Calculated properties

Task: estimate the HSE result for TlHgF$_{3}$ (thallium mercury fluoride) (space group Cmcm).
Answer: calculated band gap 3.05 eV

Task: estimate the HSE result for Li$_{4}$SiO$_{3}$(O$_{2}$) (space group P2$_{1}$/m).
Answer: calculated band gap 6.10 eV

Q: What does r²SCAN give for KHg2 (space group Fmmm)?
A: The calculated band gap is 0.00 eV.
Experiment gives KHg2 (Imma) a band gap of 0 eV (a metal, no gap).

Q: What does r2SCAN+rVV10 give for Cs$_{2}$NiI$_{4}$ (cesium nickel iodide) (space group P2$_{1}$/m)?
A: The calculated band gap is 1.24 eV.

Q: What does r2SCAN+rVV10 give for NbVO$_{3}$(OH) (space group Cc)?
A: The calculated band gap is 0.19 eV.

Q: What does r2SCAN+U give for NiRhO(PO$_{4}$) (space group C2/c)?
A: The calculated band gap is 1.12 eV.

Task: estimate the r²SCAN result for BaAl(BO$_{3}$)F$_{2}$ (barium aluminum borate difluoride) (space group P$\bar{6}$2c).
Answer: calculated band gap 7.20 eV
Measurements on it find an optical gap of 7.52 eV (UV absorption edge).

Q: What does r²SCAN give for the V-Ir-Be compound VIrBe$_{2}$ (space group F$\bar{4}$3m)?
A: The calculated band gap is 0.36 eV.

Task: estimate the HSE result for Li$_{2}$CaI$_{4}$ (lithium calcium iodide) (space group Pmn2$_{1}$).
Answer: calculated band gap 4.32 eV

Q: What does GGA-PBE give for AlMoF$_{6}$ (aluminum molybdenum fluoride) (space group Fm$\bar{3}$m)?
A: The calculated band gap is 2.05 eV.

Task: estimate the GGA-PBE result for the Sc-Al-Sn compound Sc$_{10}$Al$_{3}$Sn$_{3}$ (space group P$\bar{6}$2m).
Answer: calculated band gap 0.00 eV

Task: estimate the HSE result for K$_{3}$BP$_{2}$ (space group Immm).
Answer: calculated band gap 2.23 eV

Task: estimate the r²SCAN result for AgAsI$_{2}$F$_{6}$ (space group P2/m).
Answer: calculated band gap 0.25 eV

Task: estimate the r²SCAN result for TaW$_{3}$O$_{8}$ (tantalum tungsten oxide) (space group P3m1).
Answer: calculated band gap 0.00 eV

Task: estimate the HSE result for LiSnTeI (space group P4/nmm).
Answer: calculated band gap 0.59 eV

Q: What does HSE give for HT-copper cyanide (space group R3m)?
A: The calculated band gap is 3.83 eV.

Task: estimate the HSE result for CsAuThTe3 (space group Cmcm).
Answer: calculated band gap 1.56 eV

Task: estimate the GGA-PBE result for NaAuBr$_{2}$ (sodium gold bromide) (space group R$\bar{3}$m).
Answer: calculated band gap 2.79 eV

Q: What does HSE give for PbBiO$_{2}$I (lead bismuth oxyiodide) (space group Cmcm)?
A: The calculated band gap is 2.89 eV.
Experimentally, PbBiO2I (alloy, I4/mmm) has a band gap of 2.34 eV (optical absorption).

Q: What does r²SCAN give for the La-Mg-Al compound LaMgAl$_{2}$ (space group Cmcm)?
A: The calculated band gap is 0.00 eV.

Task: estimate the r2SCANh result for Ca2NI (space group P63/mmc).
Answer: calculated band gap 3.42 eV

Q: What does an optimally tuned hybrid with spin-orbit coupling give for Mg$_{3}$TeSe$_{2}$ (space group R3m)?
A: The calculated band gap is 3.34 eV.

Q: What does DD-RSH-CAM with spin-orbit coupling give for NaAlTe$_{2}$ (sodium aluminum telluride) (space group I$\bar{4}$2d)?
A: The calculated band gap is 3.67 eV.

Task: estimate the HSE result for RbAuS (rubidium gold sulfide) (space group C2/c).
Answer: calculated band gap 2.68 eV